DFT results

rock-salt BaSe (space group Fm-3m) / vdW-DF2 (remark: without LO-TO splitting) / ω_max(Γ): 100 cm-1 [observed: highest zone-centre phonon = 100 cm⁻¹ (infrared reflection TO mode)]
AsCr (space group Pnma) / DFT-r2SCAN / cohesive energy E_coh: 3.57 eV/atom
aragonite-type CO3Sr / PBE, Reuss's bound, as under hydrostatic pressure / K0: 54 GPa [observed: bulk modulus = 59 GPa (strontianite (aragonite type), single crystal, 298 K, adiabatic, aggregate from single-crystal stiffnesses, Brillouin spectroscopy)]
GdVO4 (space group I41/amd) / DFT (LDA) / K0: 145 GPa [observed: bulk modulus = 114.6 GPa (powder, ultrasonic measurements)]
Eu3Fe5O12 (space group Ia-3d) / r²SCAN0 / Eu spin magnetic moment ms: 5.94 Bohr magnetons / Fe spin magnetic moment ms: 4.11 Bohr magnetons
alpha-IrV / HSEsol (remark: in its own antiferromagnetic order) / magnetization M: 0.00 μ_B/atom
rock-salt SSr / HSE06+D3 / TO phonon wavenumber at the Brillouin zone centre: 199 cm-1 [observed: zone-centre TO phonon = 194 cm⁻¹ (NaCl type)]
F4MgSr (space group P21) / HSE06+D3 / theoretical minimum direct band gap: 9.19 eV
half-Heusler IrMnSn / MACE-MPA-0 (a learned potential that was trained on PBE), at its own relaxed structure and not DFT's / V/N: 19.5 Å³ per atom [observed: volume = 19.69 Å³/atom (diffraction)]
CdCuO6Se2 (space group P21/c) / r²SCAN+D4 / heat of formation: -0.99 eV/atom
perovskite CrO3Sm / B3LYP / TD: 548 K
Hf2La2O7 pyrochlore / RPBE / maximum Gamma-point phonon wavenumber with the LO-TO correction: 713 cm-1